DFT results

We ran DFT-HSE06 on Mg2CuGaS4 in I-42m and found that its calculated direct band gap is 2.990 eV.
We ran PBEsol+SOC on CaAg5Si in P4/mmm and found that its density of states within about 0.2 eV of the Fermi energy is 0.338 states/eV per atom.
We ran HISS on Lu<sub>4</sub>Ir<sub>2</sub>AgAuC<sub>2</sub> in I4/mmm, tetragonal (applied [100]–[001] shear of +2.25%) and found that its density of states within about 0.2 eV of the Fermi energy is 0.201 states/eV per atom, its ΔE vs. the undeformed cell is 1.533 meV/atom and its shear stress component is 1.204 GPa.
When stannite copper manganese tin sulfide is calculated with AM05, the density of states within about 0.2 eV of the Fermi energy is 0.085 states/eV per atom, the spin polarisation near the Fermi level is 26.62 % and the largest local magnetic moment (spin contribution) is 4.137 μ_B. Experimentally, it has an ordered moment of 4.28 μB (for Mn, at 2 K, by neutron diffraction, on a single crystal).
When ordered Ba<sub>0.5</sub>Sr<sub>0.25</sub>Ca<sub>0.25</sub> in Cmmm, orthorhombic is calculated with AM05 (remark: doubtful), the Fermi velocity averaged over the Fermi surface is 3.066 10⁵ m/s.
We ran optB88-vdW on antiperovskite Cr<sub>3</sub>PtN (remark: not the ground state; doubtful) and found that its density of states within about 0.2 eV of the Fermi energy is 1.516 states/eV per atom.
When intermetallic MnFeIr<sub>2</sub> in I-4m2, tetragonal is calculated with DFT-PBEsol (remark: doubtful), the net magnetization is 0.20 μB/atom.
We ran DFT-HSE06 on Cu<sub>2</sub>ZnSiS<sub>2</sub>Te<sub>2</sub> in C2, monoclinic ((001) in-plane biaxial strain of -1.5%) and found that its lowest zone-centre optic mode frequency (negative when imaginary) is 65.38 cm^-1.
We ran AM05 on titanium zinc germanide (Ti<sub>3</sub>Zn<sub>2</sub>Ge) in P4/mmm, tetragonal and found that its net magnetization is 0.00 μB/atom.
When strontium molybdenum oxide (Sr<sub>3</sub>MoO<sub>6</sub>) in C2/m, monoclinic is calculated with HSE06+BSE, the binding energy E<sub>bind</sub> of the lowest momentum-direct exciton is 1.401 eV and the E<sub>opt</sub> (first bright exciton) is 3.000 eV.
We ran DFT-HSE06 on Ga<sub>4</sub>PNSb<sub>2</sub> in Pmm2, orthorhombic and found that its E<sub>f</sub> is -0.06 eV atom⁻¹.
We ran HSE06+D3 on BFCl2 in Cmcm and found that its average volume per atom is 24.5 Å^3/atom.
We ran GFN1-xTB (tight binding) on elemental ruthenium and found that its average volume per atom is 14.1 Å^3/atom. Experiment gives Ru (P63/mmc) a volume of 13.55 Å³/atom (diffraction).
When ordered In<sub>0.2</sub>Ga<sub>0.2</sub>Al<sub>0.6</sub>Sb in Imm2, orthorhombic is calculated with DFT-PBEsol, the average volume per atom is 30.1 Å^3/atom.
When barium cobalt platinum phosphide (BaCoPtP<sub>2</sub>) in I-4m2, tetragonal is calculated with DFT-HSE06, the density of states within about 0.2 eV of the Fermi energy is 0.374 states/eV per atom, the spin polarisation near the Fermi level is 2.14 %, the isotropic shear modulus μ (Hill approximation) is 43.80 GPa, the E<sub>VRH</sub> is 109.1 GPa, the elastic stiffness constant C<sub>11</sub> is 159.7 GPa and the elastic stiffness constant C<sub>12</sub> is 11.69 GPa.
When intermetallic Pd<sub>2</sub>Ni in I4/mmm, tetragonal ([001] axis strained by +3%, remaining dimensions unchanged) is calculated with SevenNet-l3i5 (machine-learned potential) (remark: doubtful: it relaxed to a cell whose proportions differ from the given one's by over 8%), the lowest zone-centre optic mode frequency (negative when imaginary) is 110.3 cm^-1.